Simulation summary

chalcopyrite MgSiN2 by an optimally tuned hybrid → calculated energy gap 5.55 eV [expt.: MgSiN2 (wurtzite-type superstructure, orthorhombic, Pna21): band gap 5.6 eV (powder, X-ray absorption and emission spectroscopy)]
rhombohedral BeAl2O4 (beryllium aluminum oxide) (space group R3m, #160) by PBE0 → calculated energy gap 9.37 eV [expt.: BeAl2O4 (Pnma): band gap 9.0 eV (approximate value)]
tetragonal Li2SrTiO4 (lithium strontium titanium oxide) (space group I-42m, #121) by an optimally tuned hybrid with spin-orbit coupling → calculated energy gap 7.56 eV
tetragonal Ra2AcBiO6 (radium actinium bismuth oxide) (space group I4/m, #87) by HSE06 → calculated energy gap 3.38 eV
monoclinic Se2S (space group C2, #5) by G0W0 with spin-orbit coupling → calculated energy gap 2.23 eV
Be2CrF6 (space group C2/m) by r²SCAN+U → calculated energy gap 3.39 eV
cubic intermetallic Sr2Pb (space group Fm-3m, #225) by r²SCAN+rVV10 → calculated energy gap 0.67 eV
orthorhombic In3BrCl2 (space group Cmcm, #63) by HSE06 → calculated energy gap 1.40 eV
cubic intermetallic TaPdIn (space group F-43m, #216) by HSE06 → calculated energy gap 0.64 eV
monoclinic SrSb2 (strontium antimonide) (space group P2_1/m, #11) by HSE06 → calculated energy gap 0.00 eV
orthorhombic intermetallic LaNi4Pt (space group Cmmm, #65) by r2SCAN → calculated energy gap 0.00 eV
trigonal MgAl2H8 (magnesium aluminum hydride) (space group P-3m1, #164) by HSE06 → calculated energy gap 5.74 eV
orthorhombic Hg2Au4S3 (mercury gold sulfide) (space group Ibam, #72) by HSE06 → calculated energy gap 0.99 eV
CsGa(CN2)2 (space group I4/mcm) by HSE06 → calculated energy gap 4.35 eV
CsFeO2 (space group Ima2) by r2SCAN → calculated energy gap 2.91 eV
monoclinic Hg3F7 (mercury fluoride) (space group C2/m, #12) by r2SCAN → calculated energy gap 1.55 eV
orthorhombic ScSBr (space group Pmmn, #59) by GW (G0W0@r²SCAN) → calculated energy gap 3.90 eV
rhombohedral LiBiTe2 (lithium bismuth telluride) (space group R-3m, #166) by HSE06 → calculated energy gap 1.59 eV
monoclinic GePH2 (space group C2, #5) by HSE06 → calculated energy gap 3.56 eV
rhombohedral K3Au3P2 (potassium gold phosphide) (space group R-3m, #166) by HSE06 with spin-orbit coupling → calculated energy gap 1.40 eV
orthorhombic Nb2Tl5S4Br9 (space group Immm, #71) by r2SCAN → calculated energy gap 1.96 eV
orthorhombic LiBeCl3 (lithium beryllium chloride) (space group C222, #21) by r²SCAN0 → calculated energy gap 8.40 eV
tetragonal Th2O2NH (space group P-4m2, #115) by HSE06 → calculated energy gap 3.88 eV
orthorhombic intermetallic LaNiAl2 (space group Cmmm, #65) by r2SCAN → calculated energy gap 0.00 eV
cubic Cs2AuInF6 (cesium gold indium fluoride) (space group Fm-3m, #225) by HSE06 → calculated energy gap 2.49 eV
rhombohedral ZrGeF6 (space group R3, #146) by r2SCAN → calculated energy gap 5.51 eV
tetragonal NaNbO3 (space group P4/mbm) by HSE06 → calculated energy gap 3.01 eV [expt.: NaNbO3 (Pbcm): optical gap 3.5 eV (at an unstated temperature, by electron energy-loss spectroscopy, on a polycrystal)]
monoclinic NaZn(CO3)(OH) (space group Pc, #7) by DD-r²SCANH with spin-orbit coupling → calculated energy gap 8.17 eV
tetragonal CuBa2NS (space group I4mm, #107) by r²SCAN+rVV10 → calculated energy gap 0.70 eV
KLaHf2S6 (space group P-31m) by HSE06 → calculated energy gap 2.93 eV
Ti3Zn2B5 (space group R-3m) by PBE → calculated energy gap 0.00 eV
Na2PtH4 (space group I4/mmm) by an optimally tuned hybrid with spin-orbit coupling → calculated energy gap 4.12 eV